## kesterite SnZnAg2Te4
r2SCAN+rVV10 results
formation energy from the elements: -0.23 eV atom⁻¹

## HoPO4 [I41/amd]
hybrid DFT (HSE06) results
formation energy from the elements: -3.20 eV atom⁻¹
measured: formation enthalpy -1972 kJ/mol (powder, 298.15 K, oxide-melt solution calorimetry)

## ordered ZnZr0.125Ti0.875N2 [P1]
r2SCANh results
formation energy from the elements: -1.09 eV atom⁻¹

## Ba3GeO5 [I4/mcm]
r2SCAN+rVV10 results
formation energy from the elements: -2.81 eV atom⁻¹

## Ni4Hf4Si7 [I4/mmm]
DFT (r2SCAN) results
formation energy from the elements: -0.75 eV atom⁻¹

## Al3BaSi [I4mm]
DFT (r2SCAN) results
formation energy from the elements: -0.28 eV atom⁻¹

## Nb18Ti5FeO36 [P3]
r2SCAN+U results
formation energy from the elements: -2.76 eV atom⁻¹

## Nb7RhGa24 [P4/mmm]
DFT (r2SCAN) results
formation energy from the elements: -0.31 eV atom⁻¹

## Zn2CdS3 [Cmc21]
r2SCAN+rVV10 results
formation energy from the elements: -0.91 eV atom⁻¹

## CuCo4Ti3 [R-3m]
DFT (r2SCAN) results
formation energy from the elements: -0.28 eV atom⁻¹

## BeLiBO3 [P21/c]
r2SCAN+rVV10 results
formation energy from the elements: -2.71 eV atom⁻¹

## monoclinic copper difluoride
DFT (r2SCAN) results
formation energy from the elements: -1.83 eV atom⁻¹
measured: formation enthalpy -128.8 kcal/mol, or -1.862 eV/atom (single crystal, 298.15 K, fluorine combustion calorimetry)

## ZrSiSb [P4/nmm]
DFT (r2SCAN) results
formation energy from the elements: -0.63 eV atom⁻¹

## chalcopyrite ZnSnP2 [I-42d], no spin
DFT (r2SCAN) results
formation energy from the elements: -0.28 eV atom⁻¹
measured: ZnSnP2 (I-42d): formation enthalpy -86.6 kJ/mol

## ordered CuAlTe0.5Se1.5 [C2]
DFT (r2SCAN) results
formation energy from the elements: -0.66 eV atom⁻¹

## CoFe3 [P63/mmc]
DFT (r2SCAN) results
formation energy from the elements: 0.10 eV atom⁻¹